First-principles data

We ran BEEF-vdW on monoclinic Ta₅VC₆ (C2/m) (lattice parameters set to VZr₅C₆ values) and found that its D(E) averaged from about 0.4 eV below to about 0.4 eV above E_F is 0.468 states/eV per atom. When orthorhombic InAu₄Sb₃ (Cmmm) ((010) in-plane biaxial strain of +1.5%, no out-of-plane cell relaxation) is calculated with r2SCAN meta-GGA, the computed energy band gap is 0.00 eV. When Nb4W2AgCu (R-3m) is calculated with r2SCAN meta-GGA, the single-crystal elastic constant C33 is 282.4 GPa, the single-crystal elastic constant C44 is 40.49 GPa, the Poisson's ratio from the Hill-averaged bulk and shear moduli is 0.393, the polycrystalline longitudinal sound velocity is 4.816 km/s, the shear sound speed (polycrystalline) is 2.022 km/s and the Debye temperature derived from elastic moduli is 266.0 K. When trigonal MnBa₃Sb₂O₆ (P-3m1) (pressure: 6 GPa) is calculated with HLE17, the computed energy band gap is 0.00 eV. When Ti4SiC3 (P63/mmc) is calculated with PET-OMAD-S (machine-learned potential) (remark: without LO-TO splitting), the highest-frequency Γ mode without LO–TO splitting is 679 cm-1. We ran r²SCAN+D3(BJ) on tetragonal XeF₄ (I4/m) (pressure: 4 GPa) and found that its mean atomic volume is 13.5 Å3/atom. When orthorhombic GeS (Pnma) is calculated with DFT-LDA (remark: doubtful: it relaxed to a cell whose proportions differ from the given one's by over 8%), the computed energy band gap is 0.73 eV. In experiments on it, the band gap is 1.59 eV (single crystal, room-temperature absorption). We ran PBEsol+D3(BJ) on ilmenite-type SnCaO₃ ((0001) in-plane biaxial strain of -4.5%, no out-of-plane cell relaxation) (remark: doubtful) and found that its m_h* (harmonic average over directions) is 2.304 m₀. We ran LDA+SOC on cubic GaCu₂Mn (F-43m) and found that its computed energy band gap is 0.00 eV. When cubic Pt₂Nb (Fd-3m) is calculated with PET-OMat-S (machine-learned potential), the heat of formation is -0.31 eV per atom. When tetragonal Co₃Sr₂Sb₄ (P-4m2) is calculated with HSE06 hybrid DFT (remark: doubtful), the magnetic moment is 0.56 Bohr magnetons per atom. When monoclinic Y₈Te₃ (C2/m) ((100) in-plane biaxial strain of +2%, no out-of-plane cell relaxation) is calculated with r2SCAN meta-GGA, the avg. NN distance r_NN is 3.197 Å, the minimum first-shell coordination distance d_min of Y is 3.133 Å and the longest center-to-vertex distance in the Y coordination polyhedron is 4.190 Å. When CuGa2PS2 (I-4m2) (+3% uniaxial strain along [001]) is calculated with DFT (PBEsol), the m_h* (harmonic average over directions) is 0.267 m₀. We ran SevenNet-l3i5 (machine-learned potential) on tetragonal Ti₃Ba₄Se₁₀ (I4/mmm) and found that its minimum optical phonon frequency ω_min at the Γ point (imaginary modes negative) is -50.31 cm-1. We ran r2SCAN meta-GGA on ζ′-SnAu₅ (shear strain of +4.5% between the [0001] and [1-100] directions) and found that its optical reflectance for 589 nm light is 72.40 %, its RI at 589 nm is 1.704, its Im(ñ) at 589 nm is 4.169 and its Im(ñ) at 193 nm is 1.682. We ran HSE06 hybrid DFT on a sheet of Hf3TiS8 (on the lattice of Hf3TiSe8) and found that its conduction band minimum below the vacuum level is 5.33 eV. When Au6In5 (C2/m) (-4.5% uniaxial strain along [100], other dimensions held) is calculated with TM (remark: doubtful: it relaxed to a cell whose proportions differ from the given one's by over 8%), the D(E) averaged from about 0.4 eV below to about 0.4 eV above E_F is 0.306 states/eV per atom, the E(ε) − E(0) is 24.74 meV/atom and the σ_uniaxial (tensile > 0) is -9.539 GPa. We ran DFT-LDA on MnP-type VS ((010) in-plane biaxial strain of -2.4%) and found that its D(E) averaged from about 0.2 eV below to about 0.2 eV above E_F is 0.894 states/eV per atom. We ran DFT (PBEsol) on Ni2ZrTi (C2/m) (at 7.5 GPa) and found that its D(E) averaged from about 0.2 eV below to about 0.2 eV above E_F is 0.674 states/eV per atom. When orthorhombic Al₆AgNiRu₂ (Amm2) is calculated with r2SCAN meta-GGA, the mean atomic volume is 13.8 Å3/atom. When trigonal RhIrBaO₆ (P312) (pressure: 8 GPa) is calculated with r2SCAN meta-GGA (remark: doubtful: the average over energy may be far from the value at the Fermi level itself, and can even change the other way), the D(E) averaged from about 0.2 eV below to about 0.2 eV above E_F is 0.451 states/eV per atom. When rhombohedral GaCdSbTe (R3m) is calculated with optB88-vdW, the computed energy band gap is 0.00 eV. When La2Zn5Ga3 (P-4m2) is calculated with r²SCAN+SOC, the heat of formation is -0.51 eV per atom. When tetragonal CuPtCo₂ (P4mm) is calculated with DFT (PBEsol), the heat of formation is 0.02 eV per atom.